DFT results

## Y<sub>2</sub>CuGa (P4/mmm)
r2SCAN results
E<sub>form</sub>: -0.5 eV per atom

## W<sub>2</sub>MoCrC<sub>3</sub>N (P1)
PET-OMat-S (machine-learned potential) results
E<sub>form</sub>: -0.1 eV per atom

## CsThS<sub>2</sub>F (P2<sub>1</sub>/m)
PET-MAD-S 1.6 (machine-learned potential) results
E<sub>form</sub>: -2.7 eV per atom

## MoCrP<sub>4</sub> (Cm)
LDA results
remark: doubtful: it includes the strain energy of another functional's geometry
E<sub>form</sub>: -0.5 eV per atom

## KC<sub>2</sub>N<sub>5</sub>H<sub>4</sub>O<sub>6</sub> (P1)
r2SCAN+rVV10 results
E<sub>form</sub>: -0.5 eV per atom

## VCl3 (P-31m), sheet, 1 layer
r2SCAN results
remark: doubtful: it includes the strain energy of another functional's geometry
E<sub>form</sub>: -1.6 eV per atom

## Sr<sub>3</sub>FeSn<sub>2</sub>O<sub>9</sub> (P-3m1)
HSE06 results
E<sub>form</sub>: -2.1 eV per atom

## Hf<sub>4</sub>SSe<sub>6</sub>Te (Cm), freestanding sheet, layer count 1
r2SCAN+D3(BJ)-ATM results
E<sub>form</sub>: -1.5 eV per atom

## MoWRh<sub>6</sub>Al<sub>4</sub> (I4/mmm)
r2SCAN results
E<sub>form</sub>: -0.8 eV per atom

## Ac<sub>2</sub>SiBr<sub>2</sub> (P-3m1)
rev-vdW-DF2 results
remark: doubtful: it includes the strain energy of another functional's geometry
E<sub>form</sub>: -1.5 eV per atom

## Fe<sub>4</sub>Pt<sub>5</sub> (I4/mmm)
r2SCAN results
remark: doubtful: the cell's symmetry or starting geometry may have kept it from a lower structure
E<sub>form</sub>: -0.3 eV per atom

## CsKNa<sub>2</sub>Te<sub>2</sub> (P-3m1)
PET-OMat-S (machine-learned potential) results
E<sub>form</sub>: -1.0 eV per atom

## Cr8B3C (P422)
PBEsol results
E<sub>form</sub>: -0.3 eV per atom

## Mo<sub>2</sub>NbVSe<sub>8</sub> (Pmm2)
BEEF-vdW results
E<sub>form</sub>: -0.7 eV per atom

## bismuthinite (Bi2S3) (Pnma)
PBEsol+D3(BJ) results
remark: doubtful: it includes the strain energy of another functional's geometry
E<sub>form</sub>: -0.6 eV per atom
observed: formation enthalpy -149 kJ/mol (D5_8 type, 298 K)

## Ba<sub>2</sub>Au<sub>5</sub>Ga (I4mm)
optB88-vdW results
remark: doubtful: it includes the strain energy of another functional's geometry
E<sub>form</sub>: -0.6 eV per atom

## RhGa<sub>3</sub> (P4<sub>2</sub>/mnm)
PBEsol results
E<sub>form</sub>: -0.4 eV per atom
observed: formation enthalpy -179.6 kJ/mol (powder, high-temperature direct synthesis calorimetry)

## Ba<sub>2</sub>LaRh (P4/nmm)
HSE06 results
remark: doubtful: it includes the strain energy of another functional's geometry
E<sub>form</sub>: -0.4 eV per atom

## MgAgLa<sub>4</sub>HgSn (Pmmm)
LDA results
E<sub>form</sub>: -0.4 eV per atom

## InSb<sub>5</sub>Te<sub>9</sub> (Cm)
r2SCAN+D3(BJ) results
E<sub>form</sub>: -0.2 eV per atom

## Ge9C (Cm)
r2SCAN results
E<sub>form</sub>: 0.2 eV per atom

## Fe<sub>2</sub>NiGa (P4/mmm)
HSE06 results
remark: doubtful
E<sub>form</sub>: -0.2 eV per atom

## Ag<sub>8</sub>Au<sub>2</sub>Sn<sub>2</sub>Bi<sub>3</sub>Sb (Fmm2)
rMS-RPBEl results
remark: doubtful: it includes the strain energy of another functional's geometry
E<sub>form</sub>: 0.1 eV per atom

## ZrTe2 (C2/m)
PET-OMAD-S (machine-learned potential) results
E<sub>form</sub>: -0.9 eV per atom
observed: ZrTe2 (P-3m1): formation enthalpy -294.1 kJ/mol, or -1.016 eV/atom (powder, 298.15 K, fluorine combustion calorimetry)